Simulation summary

Q: What does rVV10 give for C6H11NSe5 [P1, triclinic] (under 8 GPa)?
A: The computed energy band gap is 0.88 eV.

Q: What does hybrid DFT (HSE06) give for FeCo3N [Pm-3m] (+2.4% uniaxial strain along [110])?
A: The computed energy band gap is 0.00 eV.

Task: estimate the hybrid DFT (HSE06) result for Mg6Hg2S7Se [P3m1, trigonal] (cell parameters taken from Hg2Cd6S7Se).
Answer: computed energy band gap 1.93 eV

Task: estimate the GW (G0W0@r2SCAN) result for chloranil (C6Cl4O2) (under biaxial strain of +1.5% in the (001) plane, other dimensions fixed).
Answer: computed energy band gap 4.32 eV

Task: estimate the DFT (PBEsol) result for In2Ga3N5 [R3m] (+1% uniaxial strain along [11-20], other dimensions held) (remark: doubtful: the gap is so narrow that the bands may be crossed or inverted).
Answer: computed energy band gap 0.14 eV
As measured, In2Ga3N5 (alloy, P63mc) has a band gap of 2.05 eV (film, optical transmission).

Q: What does vdW-DF-cx give for Al3AuZr2 [R-3m, rhombohedral]?
A: The computed energy band gap is 0.00 eV.

Task: estimate the GW (G0W0@r2SCAN) result for KCuH3 [I4/mmm] (on the lattice of KAuH3).
Answer: computed energy band gap 2.57 eV

Task: estimate the hybrid DFT (HSE06) result for GeSi6C [Amm2, orthorhombic].
Answer: computed energy band gap 0.00 eV

Q: What does hybrid DFT (HSE06) give for SnHfZrSe6 [P3m1, trigonal]?
A: The computed energy band gap is 0.99 eV.

Q: What does PBEsol+DMFT give for NbFeBiSrO6 [R3, rhombohedral] ((0001) in-plane biaxial strain of -0.75%)?
A: The computed energy band gap is 1.49 eV.

Task: estimate the LDA (VWN) result for La2AsN [P4/mmm, tetragonal].
Answer: computed energy band gap 0.00 eV

Task: estimate the hybrid DFT (HSE06) result for BaZrO3 (BZO) [P21/m, monoclinic] (cell parameters taken from BaTiO3).
Answer: computed energy band gap 4.69 eV
In the lab, unstrained BaZrO3 (cubic perovskite, Pm-3m) shows a band gap of 5.3 eV.